DFT results

Mn2Sb in P4/nmm, (100) surface, 7.7 Å film | RPBE (remark: not the ground state) | E_vac − EF: 3.93 eV
MnIrSi in Pnma, (010) surface, 3.9 Å film | DFT-PBE | E_vac − EF: 4.63 eV
delta-WN in P-6m2, (11-20) surface, 7.2 Å film | DFT-PBE | E_vac − EF: 4.48 eV; vs experiment: WN (phase not stated): work function 5 eV
CdI2-type cobalt dioxide, 2D sheet, 1 monolayer | PBE+D3(BJ) | E_vac − EF: 7.64 eV
pyrite-type PtBi2 in Pa-3, (001) surface, 6.7 Å film | DFT-PBEsol | E_vac − EF: 4.25 eV
MoPt, (100)-oriented slab, ~11 Å slab cut parallel to the {0001} planes of the hexagonal parent structure | SCAN | E_vac − EF: 5.21 eV
Fe₃Ni, (111)-oriented slab, ca. 8 Å thick | DFT-PBEsol | E_vac − EF: 5.07 eV
Na2CoRuO4 in C2/m, (010) surface, 7.6 Å film | DFT-PBEsol | E_vac − EF: 3.18 eV
CsFe2As2 in I4/mmm, (101) surface, 3.6 Å film | DFT-PBEsol | E_vac − EF: 4.08 eV; vs experiment: CsFe2As2 (122-type iron arsenide, I4/mmm): work function 1.3 eV ((001) face, photoemission spectroscopy)
orthorhombic W₃GeSi₅ in Imm2, (010) slab, slab thickness = 14.6 Å | DFT-PBE | E_vac − EF: 4.89 eV
Mo2SiGe, (100) film, about 10 Å thick, with Nb for the outermost Mo | DFT (r2SCAN) | E_vac − EF: 3.86 eV
AuSn₄, (001)-oriented slab, around 10 angstroms thick, outermost tin swapped out for gallium | rev-vdW-DF2 | E_vac − EF: 4.19 eV
CrB-type strontium monosilicide in Cmcm, (001) slab, slab thickness = 8.1 Å | DFT-PBE | E_vac − EF: 2.95 eV
monoclinic TiSnSe₄ in C2/m, 2D sheet, 2-layer-thick film | vdW-DF-cx | E_vac − EF: 5.88 eV
orthorhombic CoCu₃ in Cmcm, (001) slab, slab thickness = 5.3 Å | DFT-PBE | E_vac − EF: 4.50 eV
MoP in P-6m2, (11-20) surface, 8.0 Å film | DFT (r2SCAN) | E_vac − EF: 4.54 eV
Bi3SbTe6, neutral Te-on-Bi antisite (site 1 of 3) in a sheet, 20-atom cell | DFT (LDA) | E_vac − EF: 4.79 eV
trigonal PdNiBi₂ in P3̄m1, (101̄0) slab, slab thickness = 7.4 Å | DFT-PBE | E_vac − EF: 4.29 eV
epsilon-FeSi-type nickel monosilicide, (001) slab, slab thickness = 9.0 Å | DFT-PBEsol | E_vac − EF: 4.67 eV; vs experiment: NiSi (Pnma): work function 4.84 eV
Ti2SiGe in C2/m, (010) surface, 5.4 Å film | DFT-PBEsol | E_vac − EF: 4.12 eV
tetragonal palladium monosilicide in P4/nmm, (001) slab, slab thickness = 20.1 Å | DFT-PBEsol | E_vac − EF: 4.15 eV
rhombohedral NiCoO₂ in R3̄m, (112̄0) slab, slab thickness = 8.3 Å | DFT-PBE | E_vac − EF: 4.34 eV
monoclinic TaWSe₄ in C2/m, 2D sheet, 1 monolayer | PBE+D3(BJ) | E_vac − EF: 5.27 eV
monoclinic WMo₂Ge₄Si₂ in C2/m, (001) slab, slab thickness = 12.5 Å | DFT-PBEsol | E_vac − EF: 4.52 eV
monoclinic TiNbGeSi₃ in C2, (100) slab, slab thickness = 6.3 Å | DFT (r2SCAN) | E_vac − EF: 4.31 eV
trigonal Te in P3121, (0001) surface, 11.9 Å film | DFT-PBE | E_vac − EF: 5.37 eV; vs experiment: Te (P3121): work function 4.7 eV (polycrystal, preferred literature value)
TaW in Cmm2, (010) surface, 6.9 Å film | DFT-PBEsol | E_vac − EF: 4.92 eV
orthorhombic platinum silicide, (001) slab, slab thickness = 12.0 Å | DFT (LDA) | E_vac − EF: 4.91 eV; vs experiment: PtSi (Pnma): work function 4.97 eV
Ti3In, (0001) film, about 7 Å thick, with Hf for the outermost In | r2SCAN+rVV10 (remark: doubtful) | E_vac − EF: 4.35 eV
GeNiSi, (110)-oriented slab, ca. 8 Å thick | AM05 | E_vac − EF: 4.64 eV
trigonal RuAl₂ in P3̄m1, (101̄0) slab, slab thickness = 14.8 Å | DFT-PBE | E_vac − EF: 4.27 eV
PtNiGeSi, (010) film, about 12 Å thick, with Ru for the outermost Pt | DFT (r2SCAN) | E_vac − EF: 4.43 eV